Calculated properties

Ta3SbN4O4 [Cm] was studied in r2SCAN, where its mh* (harmonic average over directions) equals 1.157 m₀.
Within LDA, hcp Ni [P6_3/mmc] is found to have a mean density of states in a window of roughly ±0.2 eV centred on EF of 2.000 states/eV per atom, a ⟨vF⟩ of 1.957 10⁵ m/s, a spin polarization P close to the Fermi level of -82.22 % and a largest local magnetic moment (spin contribution) of 0.636 μB. In experiments on Ni (Fm-3m), the ordered moment is 0.6 μB (for Ni, reduced to saturation at 0 K).